I on Se's site in In6Se7 (P21/m) (site 2e at 0.16 0.25 0.49, in the growth that favours it most) was studied in r2SCAN+rVV10 with HSE06 band edges (remark: further charges may be stable), where its formation energy in the +1 charge state with the Fermi level at the valence band maximum equals 0.67 eV and its formation energy in the 0 charge state with the Fermi level at the valence band maximum equals 0.97 eV.
The (11-20) surface of HgIn4P4S (R3m) (ending in HgIn4P4S over HgIn4P4S, from the bulk band edges) was studied in r2SCAN+rVV10, where its electron affinity (EA) equals 4.72 eV.
Within r2SCAN+rVV10, ThSe3 (P21/m) is found to have an electron affinity (EA) of a single layer of 4.62 eV, a layer thickness z<sub>max</sub> − z<sub>min</sub> from atomic coordinates of 6.48 Å, a bulk interlayer spacing of 9.54 Å and a shortest distance between atoms in adjacent layers of 3.91 Å.
The (0001) surface of Y<sub>2</sub>O<sub>2</sub>(CN<sub>2</sub>) (yttrium oxide carbodiimide) (P6<sub>3</sub>/mmc, hexagonal) (top layer O, then Y, from the bulk band edges) was studied in r²SCAN, where its ionization energy equals 6.20 eV.
Within r2SCAN with HSE06 band edges, a Be atom occupying an Al lattice site (BeAl) in hexagonal tungsten bronze-type aluminium trifluoride (4a (0, 0, 0)) (remark: further charges may be stable) is found to have a PL FWHM (300 K, electron capture, initial charge 0) of 0.96 eV.
The O self-interstitial (O<sub>i</sub>) in Nd(IO<sub>3</sub>)<sub>3</sub> (neodymium(III) iodate) (P2<sub>1</sub>/c, monoclinic) was studied in HSE (remark: 4f levels left out), where its (2+/1+) level relative to the valence band maximum equals 1.31 eV, its (2+/1+) level's depth below the conduction band minimum equals 3.60 eV, its (1+/0) level relative to the valence band maximum equals 1.34 eV, its (1+/0) level's depth below the conduction band minimum equals 3.56 eV, its (0/2−) level relative to the valence band maximum equals 2.43 eV and its (0/2−) level's depth below the conduction band minimum equals 2.48 eV.
Within HSE, Na on Ba's site in Ba2Ge (Pnma) (site 4c at 0.15 0.25 0.58) is found to have a (0/1−) level relative to the valence band maximum of 0.00 eV and a (0/1−) level's depth below the conduction band minimum of 0.31 eV.
Bi2WO6 (Pca21) was studied in r²SCAN, where its E<sub>form</sub> equals -1.84 eV atom⁻¹. Experiment gives it a formation enthalpy of -1441 kJ/mol (oxide-melt solution calorimetry).
Within r2SCAN+rVV10, the (001) surface of C12H8MnN4S2 (C2/c) (ending in S over C and H) is found to have an E − E<sub>VBM</sub> of occupied surface states of 0.20 eV and a mean tensile surface stress (τ<sub>11</sub> + τ<sub>22</sub>)/2 of 0.0 N/m.
Within r²SCAN, a vacancy–Zn defect pair (VGa–ZnGa) in ZB gallium monoarsenide (remark: the host may rearrange around Zn_Ga–v_Ga(-1); Zn_Ga–v_Ga can rearrange into a lower defect) is found to have a (1−/2−) level relative to the valence band maximum of 0.27 eV.
Interstitial H in MgZn2S3 (Imm2) (in the growth that favours it most) was studied in r2SCAN with HSE06 band edges, where its formation energy in the +1 charge state with the Fermi level at the valence band maximum equals 0.14 eV, its formation energy in the 0 charge state with the Fermi level at the valence band maximum equals 2.89 eV and its formation energy in the -1 charge state with the Fermi level at the valence band maximum equals 4.37 eV.
the (001) Rh2TbSi2 surface (No. 139) (terminated by Tb over Si and, on the other side, terminated by Si over 2 Rh) was studied in r²SCAN, where its average surface formation energy equals 1.68 J/m^2 and its average isotropic surface stress (positive = tensile) equals 0.0 N/m.